Calculated properties

At the r²SCAN with spin–orbit coupling level, hole-type charge carriers in orthorhombic LiLaGe2 (Pnma, No. 62) (remark: The undoped crystal's own electrons and holes change the coefficient by 10 μV/K or more up to 10²¹ per cm³ at 300 K, up to 10²¹ at 600 K and up to 10²¹ at 900 K, and the second set's often at heavier doping and lower temperature too. Those values, of which some even have their sign reversed, hang on the overlap, and on giving electrons and holes the same relaxation time. r2SCAN can close a real gap. HSE06 gives these bands no gap) shows a S (600 K, doping 1e+21 cm⁻³) of 2 μV/K.

At the r²SCAN level, orthorhombic PdPt2Cu2 (Cmmm, No. 65) shows an EFG V_zz (Pd) of 0.76 ×10²¹ V/m², an EFG V_zz (Pt) of 4.50 ×10²¹ V/m² and an asymmetry parameter of the electric field gradient at Pt of 0.13.

According to r²SCAN, MgPtAl5 (P4/mmm) has an EFG V_zz (Pt) of 13.8 ×10²¹ V/m² and an asymmetry parameter of the electric field gradient at Pt of 0.00.

At the r²SCAN with spin–orbit coupling level, tetragonal ZrCrB (P4/nmm, No. 129) shows a MCA constant of 0.032 MJ/m³ and an E_MAE of 0.0078 meV per magnetic atom.

According to MS2, NaCl-type LiH has an isotropic shear modulus of 46.5 GPa, a polycrystalline Young's modulus E of 99.6 GPa, an effective isotropic Poisson ratio of 0.0695, a C12 of 12.7 GPa and a C13 of 12.7 GPa. Experiment gives it a shear modulus of 35.6 GPa (polycrystal, 298 K, 7Li isotope, ultrasound), a Young's modulus of 77.6 GPa (powder, ultrasonic pulse-echo), a Poisson's ratio of 0.089 (powder, ultrasonic pulse-echo) and a C12 of 14.93 GPa (B1, single crystal, 298 K).

According to r²SCAN, monoclinic Zn2VO3(PO4) (Cm, No. 8) has a polaron-renormalized hole effective mass of 5.4 m₀.

According to HSE06 with spin–orbit coupling, electrons in AgAlO2 (P63/mmc) has a S (600 K, doping 1e+21 cm⁻³) of -50 μV/K.

At the r²SCAN with spin–orbit coupling level, orthorhombic Co6Ni5Rh (Cmmm, No. 65) shows a μ_orb of Rh (spins ∥ c) of 0.054 μB and an orbital magnetic moment of rhodium with spins along the a axis of 0.054 μB.

At the r²SCAN level, ScTa6Cl18 (R-3) shows an E_f of -1.7 eV per atom.

According to r²SCAN, rhombohedral Nb3Cr2Mn7 (R-3m, No. 166) has a paramagnetic Curie–Weiss temperature of -2130 K.

At the HSE06 with spin–orbit coupling level, conduction-band electrons in tetragonal Cu2AlBSe4 (I-4, No. 82) shows a S (900 K, doping 1e+18 cm⁻³) of -636 μV/K, a S (900 K, doping 1e+19 cm⁻³) of -440 μV/K, a S (900 K, doping 1e+20 cm⁻³) of -262 μV/K and a S (900 K, doping 1e+21 cm⁻³) of -131 μV/K.

At the r²SCAN+rVV10 level, P41212 TeO2(110) on C2/c SrGeO3(10-1) shows a work of separation of 0.80 J m-2 and an interface dipole Δ of -0.91 eV.

At the r²SCAN level, Ba3BiHf2O9 (P-3m1) shows a Ba 5p electron count per atom (filled states) of 5.9, an occupied Ba 5p band center relative to the valence band maximum of -12.28 eV, a Bi 6s electron count per atom (filled states) of 1.4, an occupied Bi 6s band center relative to the valence band maximum of -8.77 eV, a Bi 6p electron count per atom (filled states) of 1.2 and an occupied Bi 6p band center relative to the valence band maximum of -5.24 eV.

At the r²SCAN level, a nickel substitutional on hafnium in glassy O66.67Hf16.67Si16.67 (site-mean value, Fermi energy at the valence band edge, chemical potentials from face-centered cubic nickel and hexagonal close-packed hafnium) (remark: the same calculation in HSE06 failed its lab check; a learned potential made the glass) shows a defect formation enthalpy in charge state -1 of 10.58 eV, a defect formation enthalpy in charge state -2 of 12.19 eV and a defect formation enthalpy in charge state -3 of 16.50 eV.

According to HSE06 with spin–orbit coupling, holes in WMo2S6 (P3m1) has a peak thermoelectric power factor per relaxation time at 300 K for a thermopower magnitude of 100 μV/K or more of 2.9 ×10¹⁰ W/(m K² s) and a peak thermoelectric power factor per relaxation time at 600 K for a thermopower magnitude of 100 μV/K or more of 11 ×10¹⁰ W/(m K² s).

At the r²SCAN with spin–orbit coupling level, holes in AgCuS (Cmcm) (remark: The undoped crystal's own electrons and holes change the coefficient by 10 μV/K or more up to 10¹⁹ per cm³ at 600 K and up to 10²⁰ at 900 K, and the second set's often at heavier doping and lower temperature too. Those values, of which some even have their sign reversed, hang on the gap, and on giving electrons and holes the same relaxation time. r2SCAN usually makes a gap too narrow. HSE06 gives these bands a gap of 1.04 eV) shows a S (300 K, doping 1e+18 cm⁻³) of 458 μV/K and a S (300 K, doping 1e+21 cm⁻³) of 49 μV/K.

According to HSE06, the calcium–nitrogen complex (Ca_La–N_O) in rhombohedral LaAlO3 (remark: Ca_La–N_O(+6) may not be converged; Ca_La–N_O(+5) may not be converged) has a (+6/+5) level relative to the valence band maximum of 0.04 eV and a (+6/+5) level's depth below the conduction band minimum of 5.42 eV.

According to r²SCAN, orthorhombic CaPtAl (Pnma, No. 62) has a first (lowest) plasmon energy of 12.60 eV and a width of the photon-energy range with hyperbolic dispersion of 0.00 eV.

At the r²SCAN level, the 197Au Mössbauer parameters of orthorhombic LaAuAl2 (Cmcm, No. 63) shows a ΔE_Q(Au) of 0.84 mm/s, an EFG V_zz (Au) of 6.98 ×10²¹ V/m² and an asymmetry parameter of the electric field gradient at Au of 0.94.

At the r²SCAN level, the 193Ir Mössbauer parameters of orthorhombic V12IrPt3 (Pmmm, No. 47) shows a ΔE_Q(Ir) of 0.04 mm/s, an EFG V_zz (Ir) of 0.25 ×10²¹ V/m² and an asymmetry parameter of the electric field gradient at Ir of 0.41.

According to r²SCAN with HSE06 band edges, an oxygen interstitial in α-Mg2GeO4 has a (+2/+1) level relative to the valence band maximum of 0.14 eV.

At the r²SCAN with spin–orbit coupling level, tetragonal MnPdCuAu (I-4m2, No. 119) shows a μ_orb of Mn (spins ∥ c) of 0.013 μB and an orbital magnetic moment of manganese with spins along the a axis of 0.009 μB.

At the r²SCAN with spin–orbit coupling level, orthorhombic CoNi14Ir (Amm2, No. 38) shows a MCA constant of 0.091 MJ/m³ and an E_MAE of 0.0066 meV per magnetic atom.

At the r²SCAN with spin–orbit coupling level, tetragonal Fe2Ni9Ga (P4/mmm, No. 123) shows a MCA constant of -0.14 MJ/m³ and an E_MAE of -0.012 meV per magnetic atom.